Within r²SCAN-L, Y2Pd4ZnSi3 (P-4m2) is found to have an average DOS within approximately ±0.4 eV of the Fermi level of 0.544 states/eV per atom.

Within r²SCAN, a neutral Ga vacancy (next to 6 Ga and 8 Rh) in ScRh4Ga3 (Pmmm) (32-atom cell, from the pure elements) is found to have an energy of formation of 1.64 eV.

Within r²SCAN, the neutral germanium vacancy (V_Ge) in Fe5Ge (P-3m1) (36-atom cell, Fe-rich growth conditions) is found to have an energy of formation of 1.79 eV.

A neutral Ni vacancy (next to 4 Se and 2 Te) in a sheet of Ni2TeSe3 (36-atom cell) was studied in r²SCAN+rVV10, where its average DOS within approximately ±0.4 eV of the Fermi level equals 0.443 states/eV per atom.

A sulfur-for-nitrogen substitution (S_N) in CNSc3Sn (P-3m1) (site fraction 1/6) was studied in LDA, where its average DOS within approximately ±0.4 eV of the Fermi level equals 0.370 states/eV per atom.

the La2MgN2(100) surface (I4/mmm) (film 9.3 angstroms in thickness) was studied in r²SCAN, where its γ_surf equals 1.19 J m⁻².

Ge3La3Pd (Imm2) was studied in GGA-PBEsol, where its average DOS within approximately ±0.2 eV of the Fermi level equals 0.838 states/eV per atom, its isotropic shear modulus μ (Hill approximation) equals 26.36 GPa, its polycrystalline Young's modulus (Hill) equals 70.37 GPa, its polycrystalline Poisson's ratio ν (Hill average) equals 0.335, its vL (polycrystal) equals 3.849 km s⁻¹ and its polycrystalline transverse sound velocity equals 1.919 km s⁻¹.

Ra substituting for Cs (10-fold site) in Cs3MnI5 (I4/mcm) (1 in 12) was studied in HLE17 (remark: doubtful), where its total spin moment per cell equals 0.205 μ_B and its max. atomic spin moment ms equals 4.382 μ_B.

Within r²SCAN, the double perovskite La2MgO6Rh(010) surface (film 8.4 angstroms in thickness) is found to have a max. atomic spin moment ms of 0.534 μ_B.

Within rVV10, a sulfur-for-selenium substitution (S_Se) (site 1 of 2) in BPSe4 (P222) (site fraction 1/32) (remark: doubtful: it relaxed to a cell whose proportions differ from the given one's by over 8%) is found to have a substitutional energy of -0.56 eV.

Within DD-r²SCANH, a titanium-for-strontium substitution (Ti_Sr) (10-fold site) in palmierite-type O8Sr3V2 (site fraction 1/6) (remark: doubtful) is found to have a calculated largest Eg near the Fermi energy of 3.559 eV. As measured, undoped O8Sr3V2 (R-3m) has a band gap of 3.75 eV (powder, UV-vis diffuse reflectance).

An isolated sheet of NbS2Se2Sn (C2/m) (1-layer) was studied in rev-vdW-DF2, where its cleavage energy equals 0.34 J m⁻².

Within optB88-vdW, TlSe-type In0.5Ga0.5Te is found to have an atomic volume of 30.8 A^3/atom.

Within r²SCAN, the neutral potassium vacancy (V_K) (site 1 of 2) in Fischer's salt (CoK3N6O12) (calculated in a cell of 44 atoms) is found to have a total spin moment per cell of 1 μ_B and a max. atomic spin moment ms of 0.080 μ_B.

Within HSE, the BiCuO3(001) surface (P21/c) (film 4.2 angstroms in thickness) is found to have a ⟨dNN⟩ of 1.873 Å, a slab thickness between the outermost nuclei of 2.762 Å and a minimum distance between any two atoms of 1.784 Å.

Within optPBE-vdW, GeLi2PbSe4 (I-42m) (remark: doubtful: it includes the strain energy of another functional's geometry) is found to have a formation enthalpy of -0.76 eV per atom.